Simulation summary

| Formula | Space group | experimental value | Functional | Result |
|---|---|---|---|---|
| B2 HfRu | - | a = 3.225 Å (diffraction) | LDA | lattice constant a 3.182 Å |
| Ba₂TbNbO₆ | No. 87 | a = 5.984, c = 8.482 Å (diffraction) | HSEsol | lattice constant a 5.909 Å; lattice constant c 8.435 Å |
| C15 ZrMo₂ | - | a = 7.6 Å (C15) | PBE | lattice constant a 7.613 Å |
| TmAu₂ | No. 139 | a = 3.644, c = 8.896 Å (diffraction) | PBEsol | lattice constant a 3.635 Å; lattice constant c 8.849 Å |
| Sb₂O₅ | No. 15 | a = 12.65, b = 4.78, c = 5.42 Å (powder, X-ray diffraction, on the paper's own axes) | optB88-vdW | lattice constant a 12.840 Å; lattice constant b 4.868 Å; lattice constant c 5.498 Å; cell angle β 103.69 degrees |
| AlVTe₂O₈ | No. 14 | a = 7.935 Å (298 K, X-ray diffraction, on the paper's own axes) | PBEsol | lattice constant a 7.844 Å; lattice constant b 4.829 Å; lattice constant c 17.529 Å; cell angle β 113.02 degrees |
| cotunnite-type BaH₂ | - | a = 6.792, b = 4.168, c = 7.858 Å (diffraction, on the paper's own axes) | HSEsol | lattice constant a 6.697 Å; lattice constant b 4.107 Å; lattice constant c 7.750 Å |
| Sc₅Si₃ | No. 193 | a = 7.861, c = 5.812 Å (Mn5Si3 type) | SCAN | lattice constant a 7.873 Å; lattice constant c 5.818 Å |